monoclinic InPt<sub>2</sub>Ba<sub>2</sub> [C2/c, monoclinic]
functional: r2SCAN
volume: 28 A^3/atom

hexagonal InTlHf<sub>12</sub>Ge<sub>4</sub>C<sub>6</sub> [P-6, hexagonal]
functional: r2SCAN
enthalpy of formation: -0.8 eV atom⁻¹

monoclinic WSc<sub>8</sub>N<sub>10</sub> [C2/m, monoclinic]
functional: LDA
volume: 11 A^3/atom

orthorhombic In<sub>4</sub>Pt<sub>2</sub>Zr<sub>5</sub> (211) surface [Pnma, orthorhombic]
functional: r2SCAN
E<sub>surf</sub>: 1.5 J/m^2

orthorhombic CdBa<sub>2</sub>As<sub>2</sub> [Pnma, orthorhombic]
functional: r2SCAN
bulk modulus: 33 GPa

triclinic Ga<sub>2</sub>Mg<sub>3</sub>BaGe<sub>2</sub>O<sub>10</sub>Cl<sub>2</sub> [P-1, triclinic]
functional: r2SCAN
volume: 14 A^3/atom

orthorhombic Ag<sub>2</sub>O<sub>3</sub> (silver(III) oxide) [Fdd2, orthorhombic]
functional: GW (G0W0 from r²SCAN)
calculated VBM–CBM gap: 1.3 eV

cubic Au<sub>3</sub>Ba<sub>4</sub>Ge<sub>20</sub> [Pm-3n, cubic]
functional: r²SCAN+rVV10
volume: 23 A^3/atom
lab value: volume 23.32 Å³/atom (diffraction)

orthorhombic LuBa<sub>2</sub>H<sub>3</sub>O<sub>2</sub> [Cccm, orthorhombic]
functional: an estimate of Ce³⁺'s light (r²SCAN+U ΔSCF and a learned potential's force constants)
Ce(III) luminescence Stokes shift (est.): 0.33 eV
estimated FWHM of each of the two Ce³⁺ emission bands at room temperature: 285 meV

triclinic Ag<sub>2</sub>Y<sub>11</sub>Lu<sub>11</sub>O<sub>36</sub> [P1, triclinic]
functional: r2SCAN
density ρ: 7.14 g/cm^3
E<sub>hull</sub> (compound itself excluded from the hull): 92 meV per atom
cohesive energy (E<sub>coh</sub>): 6.82 eV atom⁻¹

tetragonal VCo<sub>2</sub>F<sub>6</sub> [P4<sub>2</sub>/mnm, tetragonal]
functional: r²SCAN+U
largest local moment: 2.63 Bohr magnetons
magnetic polarization J: 0.00 T
energy advantage of parallel spin alignment over the best alternative arrangement: -25 meV per magnetic atom

monoclinic OsRu<sub>2</sub>FeGeSi<sub>3</sub> [P2<sub>1</sub>, monoclinic]
functional: r2SCAN
bulk modulus: 205 GPa

triclinic W<sub>4</sub>N<sub>71</sub>H [P1, triclinic]
functional: HSE06+D3
calculated band gap including spin-orbit coupling: 0.74 eV
E<sub>hull</sub> (compound itself excluded from the hull): 765 meV per atom

As2S5 [Fdd2], (011) surface
functional: r²SCAN+rVV10
E<sub>surf</sub>: 0.2 J/m^2

orthorhombic AlMg<sub>2</sub>LiTe<sub>4</sub> [Pmn2<sub>1</sub>, orthorhombic]
functional: HSE06
calculated direct gap E<sub>g</sub>^dir: 3.43 eV
calculated band gap including spin-orbit coupling: 2.98 eV

kesterite-type ZnAg<sub>2</sub>GeS<sub>4</sub>
functional: HSE06
calculated VBM–CBM gap: 2.2 eV
lab value: ZnAg2GeS4 (phase not stated): band gap 2.5 eV (powder)

Ti9O2N8 [P-1], (2-10) surface
functional: r2SCAN
vacuum work function: 2.8 eV

MoTeO6 [Pc]
functional: r²SCAN+U
bulk modulus: 81 GPa

cubic Co<sub>4</sub>MgLa [F-43m, cubic]
functional: r2SCAN
density ρ: 7.25 g/cm^3
E<sub>hull</sub> (compound itself excluded from the hull): 147 meV per atom
cohesive energy (E<sub>coh</sub>): 4.00 eV atom⁻¹
D(E<sub>F</sub>): 1.22 per eV per atom

hexagonal TbCsS<sub>2</sub> [P6<sub>3</sub>/mmc, hexagonal]
functional: r²SCAN+rVV10
density ρ: 5.14 g/cm^3
E<sub>hull</sub> (compound itself excluded from the hull): -157 meV per atom

hexagonal Nb<sub>5</sub>Ge<sub>3</sub>C [P6<sub>3</sub>/mcm, hexagonal]
functional: r²SCAN+rVV10
bulk modulus: 200 GPa

YNiO3 [Pnma]
functional: r2SCAN
enthalpy of formation: -2.5 eV atom⁻¹

tetragonal TaLa<sub>2</sub>N<sub>2</sub>S<sub>2</sub> [I4/mmm, tetragonal]
functional: r2SCAN
bulk modulus: 128 GPa

CeBiHf6Si8O32 [I-4]
functional: r2SCAN
remark: the magnetic order is undecided
net magnetization: 0.0 Bohr magnetons per atom